Computed values

As measured, unstrained Si (4-layer polytype, P63/mmc) has a band gap of 1.2 eV (optical transmission). Within WC, hexagonal diamond Si (P63/mmc) (+3.6% biaxial strain in the (0001) plane, other dimensions held) is found to have a theoretical bandgap of 0.33 eV.
Experimentally, CaSi2 (6-layer polytype, R-3m) has a band gap of 0 eV (metallic, no gap). Within revPBE, AlB2-type calcium disilicide is found to have a theoretical bandgap of 0.00 eV.
Within PBE, MoAg6 (Fm-3m) (-1.5% [111] uniaxial strain) is found to have a theoretical bandgap of 0.00 eV.
Experimentally, GaP (sphalerite, F-43m) has a band gap of 2.24 eV (298 K). Within rev-vdW-DF2, gallium phosphide (GaP) (P6_3/mmc) is found to have a theoretical bandgap of 0.55 eV.
Within WC, a freestanding sheet of copper tungsten sulfide (Cu2WS4) is found to have a theoretical bandgap of 1.60 eV.
Within PBEsol, Zn3SSeTe (Imm2) is found to have a theoretical bandgap of 1.05 eV.
In experiments on unstrained Si3N4 (amorphous), the band gap is 5.0 eV (approximate value). β-Si3N4 (P63/m) (+0.8% biaxial strain in the (11-20) plane) was studied in HSE06@PBE, where its theoretical bandgap equals 5.63 eV.
TiCoCu2 (P4mm) (under an applied pressure of 3 GPa) was studied in PBEsol, where its theoretical bandgap equals 0.00 eV.
Ge3Si3N8 (Imm2) was studied in PBE, where its theoretical bandgap equals 2.11 eV.
SnSi6Ge7 (C2) was studied in vdW-DF-C09, where its theoretical bandgap equals 0.61 eV.
Experiment gives MnSe (NaCl type, Fm-3m) a band gap of 2.5 eV. Within r²SCAN, MnSe (Cmc21) is found to have a theoretical bandgap of 2.25 eV.
Ag5CuGaSn (Pmm2) (+1.5% [100] uniaxial strain) was studied in WC, where its theoretical bandgap equals 0.00 eV.